DFT results

| compound | symmetry | case | experimental value | method | remark | result |
|---|---|---|---|---|---|---|
| CdCuScTe4Tl2 | No. 8 | - | - | HSE06 | - | theoretical band gap 1.6 eV |
| ScTiV2 | No. 225 | - | - | PBEsol | - | volume 17 Å³ per atom |
| Ge3N4Na | No. 61 | - | - | r²SCAN+rVV10 | - | density 4.93 g/cm³; energy above competing phases 29 meV/atom; cohesive energy 4.38 eV/atom |
| AlF6NOZn | No. 62 | element: N, hole: whole | - | r²SCAN, with a whole hole | - | first inflection of the N K edge with a whole hole 401.5 eV; first peak of the N K edge with a whole hole 401.8 eV; cross-section at the first peak of the N K edge with a whole hole 16.508 Mb; tallest peak of the N K edge with a whole hole 401.8 eV |
| B4CdSc2Zr | No. 187 | (0001) facet | - | r²SCAN | - | surface energy 1.1 J/m² |
| BrI2Li2Rb | No. 44 | - | - | r²SCAN+rVV10, at 0 K, by one route | - | spontaneous polarisation 23.4 μC/cm² |
| Al2GaOsReSi | No. 5 | (10-1) facet | - | r²SCAN | - | surface energy 2.2 J/m² |
| Cd2Sb2Sr | No. 164 | - | - | r²SCAN+rVV10 | - | net moment 0.0 μB per atom |
| B2Be2HLuO7 | No. 5 | - | - | r²SCAN+rVV10 | - | net moment 0.0 μB per atom |
| AlO4Ta | No. 109 | temperature: 300 | AlO4Ta (C2/m): thermal conductivity = 3.9 W/(m K) (polycrystal, 94.5% dense, 298 K, laser flash with DSC heat capacity) | Boltzmann equation in r²SCAN | - | mean lattice thermal conductivity at 300 K by the Boltzmann equation in r2SCAN 10.84 W/(m K); lattice thermal conductivity in its worst direction at 300 K by the Boltzmann equation in r2SCAN 10.66 W/(m K); ratio of the best direction's lattice thermal conductivity to the worst's at 300 K by the Boltzmann equation in r2SCAN 1.03; mean width of the phonons, as a share of their frequency, at 300 K by the Boltzmann equation in r2SCAN 1.90 %; share of the lattice thermal conductivity that is tunnelling between modes at 300 K by the Boltzmann equation in r2SCAN 4.46 % |
| Hf2ReH | Immm | - | - | Meep, on r²SCAN | - | wire-grid extinction ratio at 248 nm 29.6 dB; wire-grid transmittance at 248 nm 48 % |
| CaSn4Se5 | I4/m | - | - | r²SCAN+rVV10 | - | energy of formation -0.8 eV per atom |
| Ca2Na7Pd | No. 123 | (001) facet | - | RPBE | - | adsorption energy of H by RPBE 0.14 eV |
| O11Sc2Si4 | No. 20 | - | - | HSE06 | - | theoretical band gap 6.5 eV |
| half-Heusler AuMgSn | No. 216 | (110) facet | - | r²SCAN | - | surface energy 0.9 J/m² |
| Br2CsInO3Te | No. 2 | - | - | HSE06 | - | energy of formation -1.3 eV per atom |
| NaLi2Al3(N3)3N3 | Pmn21 | - | - | r²SCAN+rVV10 | - | density 2.42 g/cm³; cohesive energy 4.67 eV/atom |
| Al4O11Y4 | No. 1 | (112) facet | - | r²SCAN | may be polar | surface energy 1.6 J/m² |
| Na3Ag2AuS3 | Pnma | - | - | r²SCANh | - | theoretical least direct gap 2.67 eV; theoretical band gap with spin-orbit coupling 2.48 eV; density 4.45 g/cm³; energy above competing phases 21 meV/atom |
| ordered AlAs0.5P0.5 | No. 122 | - | - | HSE06+D3 | - | volume 21 Å³ per atom |
| InNTi2 MAX phase | - | - | - | r²SCAN | - | resistivity at 300 K of a square wire 8 nm wide in r2SCAN 54.6 μΩ cm |
| C3MoReSc | No. 186 | - | - | r²SCAN | - | bulk modulus 308 GPa |
| GaGe2LiP4 | No. 121 | - | - | r²SCAN+rVV10 | - | volume 20 Å³ per atom |
| pyrite-type CdS2 | No. 205 | - | - | r²SCAN+rVV10 | - | shear modulus 28 GPa; Young's modulus 73 GPa |